Compound	Symmetry	Case	Functional	Remark	Mean atomic volume [Å³ per atom]	expt.
AuV	P4/mmm	-	r2SCAN	not the ground state; doubtful	15.2	-
C18H16S2	P21/c	at 4.5 GPa	r2SCAN+D3(BJ)	-	8.1	C18H16S2 (P21/c) at ambient pressure: volume 10.58 Å³/atom (300 K, diffraction)
TaNbInGe	P-3m1	-	PBEsol	-	18.9	-
InLa2Pd6	P-3m1	-	SOGGA	-	19.2	-
Cd5S2Te4Zn	Cm	-	PBEsol	-	29.7	-
montroydite (HgO)	-	+1.5% uniaxial strain along [100]	r2SCAN+rVV10	-	16.1	unstrained HgO (Pnma): volume 16.07 Å³/atom (diffraction)
Ge4La3Pd2	C2/m	-1% uniaxial strain along [010]	PBEsol	-	22.4	-
HfS2Br2	C2/m	+3% biaxial strain in the (001) plane	r2SCAN+D3(BJ)	-	27.0	-
ilmenite-type MgO3Sn	R-3	-	SOGGA11	-	11.7	-
Nb4B2GeSe	P-6m2	-	MACE-MPA-0 (machine-learned potential)	-	14.9	-
c-BP	-	-	r2SCAN	-	11.6	volume 11.68 Å³/atom (diffraction)
AgLaSe2	R-3m	-	PBEsol	-	24.6	-
Fe2O12Te3	P2_1/c	-	PBEsol	not the ground state	15.2	-
O6Ru2SbSc	C2/m	-	PBEsol	-	11.3	-
LuSeO3F	P-1	-1% biaxial strain in the (001) plane	r2SCAN	-	15.2	-
SnGe4	R-3m	-	GFN1-xTB (tight binding)	-	25.9	-